Calculated properties

- ordered CoGe0.5Si0.5 (space group P21): PBEsol (remark: doubtful: it includes the strain energy of another functional's geometry) energy of formation -0.49 eV per atom
- (010) HfZrNbN3 surface (space group Imm2), 4.5 Å thick: PBE surface energy 1.35 J/m²
- TaWMo2N4 (space group P2/m), neutral antisite W on the Mo sublattice (WMo) (site 1 of 2), 32-atom simulation cell: PBEsol density of states within about 0.4 eV of the Fermi level 0.419 states/eV per atom
- Mg3Sc, film with its surfaces parallel to the (111) planes, ≈8-Å-thick layer: PBE density of states within about 0.2 eV of the Fermi level 1.000 states/eV per atom
- (001) B1 CaS surface, 14.1 Å thick: HSE06 calculated band gap 3.45 eV [measured: bulk CaS (Fm-3m): band gap = 4.4 eV (indirect)]
- Co3V2Si4 (space group P-3m1), neutral interstitial Si (Si_i), 36-atom simulation cell: r2SCAN density of states within about 0.4 eV of the Fermi level 0.436 states/eV per atom
- Cu6Zn (space group R-3m): WC density of states within about 0.2 eV of the Fermi level 0.274 states/eV per atom
- ZrTe2 (space group P-3m1), two-dimensional crystal, 1-layer-thick film: PBE+D3(BJ) mean distance to the nearest neighbour 2.898 Å, height between the outermost atoms 3.662 Å, lattice constant a 3.890 Å
- CsPbI2Br perovskite (space group P4/mmm): r2SCAN (remark: doubtful: the cell and its end members may not have kept one structure) energy of mixing from CsPbBr3 and CsPbI3 in the Pm-3m structure 2.627 meV/atom
- TaSnTe4 (space group P2/m), two-dimensional crystal, 2 monolayers: PBE+D3(BJ) cleavage energy 0.50 J/m²
- ScNbSe4 (space group P2/m), two-dimensional crystal, 2 monolayers: rVV10 density of states within about 0.2 eV of the Fermi level 0.174 states/eV per atom
- MoCu2Al (space group P4/mmm): PBE density of states within about 0.2 eV of the Fermi level 0.309 states/eV per atom, mean Fermi velocity 6.189 10⁵ m/s
- Ga2CO (space group P3m1): SevenNet-l3i5 (machine-learned potential) elastic constant C44 50.99 GPa, Poisson's ratio (Hill average) 0.323, longitudinal speed of sound in a polycrystal 6.148 km/s, transverse speed of sound in a polycrystal 3.141 km/s, elastic Debye temperature 447.7 K
- ordered GaAs0.2Sb0.8 (space group Cm): PET-OMat-S (machine-learned potential) elastic Debye temperature 255.8 K
- TaNbCN (space group R3m), P substitutional on C (PC), 1/7 substitution: LDA lattice constant a 3.146 Å, lattice constant c 15.39 Å, mean distance from the doped site to its 6 nearest neighbours 2.411 Å, change in volume per atom 2.880 %
- (111) LuIn3 surface (space group Pm-3m), 10.4 Å thick: revPBE+D3(BJ) (remark: doubtful: it includes the strain energy of another functional's geometry) surface energy 1.14 J/m²
- (11-20) BeZnSe2 surface (space group P3m1), 3.9 Å thick: RPBE (remark: doubtful: it includes the strain energy of another functional's geometry) surface energy 0.22 J/m²
- NiRhCuAl (space group Pmm2): PBEsol volume 12.2 Å³ per atom
- VReS4, two-dimensional crystal: MS2 calculated band gap 1.16 eV
- Li3Cl2Br (space group P3m1), Te substitutional on Br (TeBr) (site 2 of 2), 1/8 substitution: PBE lattice constant a 4.012 Å, lattice constant c 19.65 Å, mean distance from the doped site to its 4 nearest neighbours 2.741 Å, change in volume per atom 1.058 %
- TeSe5 (space group C2): rVV10 (remark: doubtful) hole mass (harmonic mean over directions) 0.260 m_e
- Sc2GaAlS6 (space group R3), neutral Sc vacancy (site 2 of 2), 30-atom cell, from the pure elements: r2SCAN (remark: doubtful: it includes the strain energy of another functional's geometry) defect formation energy 9.05 eV
- LiI (space group P63mc): B3LYP calculated widest gap near the Fermi level 5.850 eV, calculated gap between filled and empty levels 5.850 eV [measured: LiI (P63mc): optical gap = 6.12 eV (film, exciton spectrum)]
- WMoN2 (space group P3m1): PBEsol elastic constant C33 678.4 GPa, elastic constant C44 50.14 GPa, Poisson's ratio (Hill average) 0.382